Rh10NiPt (#139) was studied in r2SCAN+rVV10, where its volume equals 13.5 Å³/atom.

MAX-phase V2CGe (shear strain of +2.25% between the [1-100] and [11-20] directions) was studied in DFT-r2SCAN, where its mean distance to the nearest neighbour equals 2.167 Å, its shortest distance from V to its first shell of neighbours equals 2.022 Å and its longest distance from V to its first shell of neighbours equals 2.048 Å.

Within rev-vdW-DF2, WTa2Pt (#123) (in the WMo2Pt lattice) (remark: doubtful) is found to have a mean Fermi velocity of 4.484 10⁵ m/s.

HfRuP (#189) was studied in DFT-HSE06 (remark: doubtful: the average over energy may be far from the value at the Fermi level itself, and can even change the other way), where its density of states within about 0.2 eV of the Fermi level equals 0.429 states/eV per atom.

Within DFT-r2SCAN, MgTaCu2 (#225) is found to have a volume of 14.6 Å³/atom.

Within DFT-PBEsol, TmZn2 (#74) is found to have a lattice constant a of 4.424 Å, a lattice constant b of 7.022 Å, a lattice constant c of 7.369 Å, a density of 8.696 g/cm³ and a mean distance to the nearest neighbour of 2.704 Å. In the lab, it shows a = 4.433, b = 6.949, c = 7.597 Å (diffraction, on the paper's own axes).

Within DFT-r2SCAN, Fe2NiSn (#216) is found to have a calculated band gap of 0.00 eV.

SnGeSi (#164) (shear strain of +5.4% between the [11-20] and [1-100] directions) was studied in r2SCAN+SOC, where its density of states within about 0.2 eV of the Fermi level equals 0.043 states/eV per atom, its energy relative to the unstrained cell equals 10.51 meV/atom and its shear stress equals 2.390 GPa.

Within DFT-r2SCAN, Tl2ZrF6 (#164) (at a pressure of 5 GPa) is found to have a calculated smallest direct gap of 5.424 eV.

Within HISS, LiTe2S (Cm) is found to have a calculated band gap of 0.00 eV.

Ta3Se2 (#139) was studied in rVV10, where its density equals 11.48 g/cm³, its mean distance to the nearest neighbour equals 2.768 Å, its lattice constant a equals 3.423 Å and its mean distance from the Ta site to its first shell of neighbours equals 2.982 Å.

KLiZn3O4 (#8) was studied in r2SCAN+D4, where its calculated band gap equals 2.16 eV.

NiPtF6 (#148) was studied in DFT-r2SCAN (remark: without LO-TO splitting), where its highest zone-center phonon equals 587 cm-1.

Ti3GaC (#63) was studied in DFT-HSE06, where its calculated band gap equals 0.00 eV.

CsNO3 (R32) was studied in DFT-HSE06, where its volume equals 23.7 Å³/atom. Measurements on CsNO3 (P31) find a volume of 18.00 Å³/atom (diffraction).

Within DFT-r2SCAN, Cs2PtF4Cl2 (#139) is found to have a lowest optical phonon at the zone centre (negative if imaginary) of 35.19 cm⁻¹, a mean electronic relative permittivity of 2.692, a long-wavelength refractive index (mean over directions) of 1.641 and a birefringence (extraordinary less ordinary index) of 0.159.

Within DFT-PBEsol, TaMoAsP (#44) is found to have a bulk modulus of 212 GPa.

Within optB88-vdW, LaNiZnGa2 (I-4m2) (remark: doubtful: it includes the strain energy of another functional's geometry) is found to have a formation energy of -0.51 eV/atom.

CaMgAg4Se8 (#82) was studied in DFT-HSE06 (remark: doubtful: the average over energy may be far from the value at the Fermi level itself, and can even change the other way), where its density of states within about 0.4 eV of the Fermi level equals 0.188 states/eV per atom.

BaPdNiGa (R3m) was studied in BEEF-vdW, where its formation energy equals -0.50 eV/atom.

Nb2WMo (#12) was studied in PET-MAD-S 1.6 (machine-learned potential) (remark: without LO-TO splitting), where its highest zone-center phonon equals 215 cm-1.

Lu3HfPd4 (#8) was studied in MGGAC, where its density of states within about 0.2 eV of the Fermi level equals 0.546 states/eV per atom.

Within DFT-PBEsol, Sc3In2Al (#123) is found to have a bulk modulus of 76 GPa.

Within DFT-r2SCAN, Nb3MoRu2 (Cmmm) (+1.5% biaxial strain in the (001) plane) is found to have a volume of 16.3 Å³/atom.